Simulation summary

When CuPt-ordered Ga0.5Al0.5As [R3m] is calculated with DFT (PBE), the average volume per atom is 23.7 A^3/atom.
As measured, CaTe (Fm-3m) has a volume of 31.93 Å³/atom (diffraction). When rock-salt calcium telluride [Fm-3m] is calculated with DFT (PBEsol), the average volume per atom is 31.2 A^3/atom.
We ran DFT (PBE) on HoFe4Bi12 [Immm] and found that its average volume per atom is 26.6 A^3/atom.
When CuAlCl2Br2 [Cm] (uniaxial strain ∥ [010]: +1%) is calculated with DFT-LDA, the average volume per atom is 22.1 A^3/atom.
When YZrFe4 [F-43m] is calculated with PET-OMat-S (machine-learned potential), the average volume per atom is 15.1 A^3/atom.
We ran MACE-MPA-0 (machine-learned potential) on Sn4P3 [R-3m] (+1.5% uniaxial strain along [11-20]) and found that its average volume per atom is 23.8 A^3/atom.
When WMoN2 [P-3m1] (+1% uniaxial strain along [0001]) is calculated with DFT (PBE), the average volume per atom is 10.2 A^3/atom.
When La2Ni2I [P-6m2] (-0.75% biaxial strain in the (11-20) plane) is calculated with DFT (PBEsol), the average volume per atom is 24.7 A^3/atom.
When AgPb3 [I4/mmm] (-0.75% biaxial strain in the (100) plane) is calculated with EAM (force field), the average volume per atom is 26.7 A^3/atom.
In the lab, unstrained LaAlO3 (Pm-3m) shows a volume of 11.11 Å³/atom (diffraction). When cubic lanthanum aluminate ((111) in-plane biaxial strain of -1%) is calculated with r2SCAN meta-GGA, the average volume per atom is 10.7 A^3/atom.
We ran DFT (PBEsol) on AuYO2 [P3m1] and found that its average volume per atom is 15.9 A^3/atom.
In the lab, TiTe2 (P-3m1) shows a volume of 26.76 Å³/atom (diffraction). We ran MACE-MPA-0 (machine-learned potential) on 1T-TiTe2 [P-3m1] and found that its average volume per atom is 27.9 A^3/atom.